CuNbO3 (C2/m): theory against experiment

Direct gap
- lab: 2.09 eV (smallest direct gap, powder, diffuse reflectance)
- calculated, PBE: 1.12 eV
- calculated, r2SCAN+D3(BJ): 1.27 eV
- calculated, DD-r2SCANH: 2.52 eV
- calculated, r2SCAN: 1.27 eV
- calculated, r2SCAN+D3(BJ)-ATM: 1.29 eV
- calculated, r2SCAN+U+rVV10: 1.75 eV
- calculated, GW (G₀W₀@r2SCAN): 2.43 eV
- calculated, mBJ: 0.71 eV
- calculated, B3LYP: 2.65 eV
- calculated, LDA: 1.17 eV
- calculated, HSE06: 2.26 eV
- calculated, PBEsol: 1.15 eV
- calculated, GLLB-SC: 3.01 eV
- calculated, r2SCAN+U: 1.77 eV

Band gap
- lab: 2.0 eV (monoclinic)
- lab: 1.89 eV (powder, diffuse reflectance)
- calculated, DD-r2SCANH: 2.49 eV
- calculated, r2SCAN+rVV10: 1.27 eV
- calculated, GW (G₀W₀@r2SCAN): 2.39 eV
- calculated, AM05: 1.15 eV
- calculated, HLE17: 1.24 eV
- calculated, r2SCAN: 1.23 eV
- calculated, LDA: 1.12 eV
- calculated, B3LYP: 2.63 eV
- calculated, mBJ: 0.67 eV
- calculated, PBE: 1.07 eV
- calculated, HSE06: 2.24 eV
- calculated, PBEsol: 1.10 eV
- calculated, GLLB-SC: 2.98 eV
- calculated, r2SCANh: 2.00 eV

Volume
- lab: 13.54 Å³/atom (diffraction)
- calculated, HSEsol: 13.6 Å³/atom
- calculated, r2SCAN+rVV10+SOC: 13.27 Å³/atom
- calculated, SevenNet-0 (machine-learned potential): 14.52 Å³/atom
- calculated, the RPA on the volume (on r2SCAN's orbitals): 13.72 Å³/atom
- calculated, MACE-MPA-0 (machine-learned potential): 14.63 Å³/atom
- calculated, MACE-MPA-0+D3(BJ) (machine-learned potential): 13.76 Å³/atom
- calculated, PBEsol: 13.82 Å³/atom
- calculated, SevenNet-l3i5 (machine-learned potential): 14.79 Å³/atom
- calculated, HSE06: 14.04 Å³/atom
- calculated, r2SCAN+D3(BJ): 13.3 Å³/atom
- calculated, r2SCAN: 13.76 Å³/atom
- calculated, PBE: 14.5 Å³/atom
- calculated, r2SCAN+U+rVV10: 13.26 Å³/atom
- calculated, r2SCAN+rVV10: 13.27 Å³/atom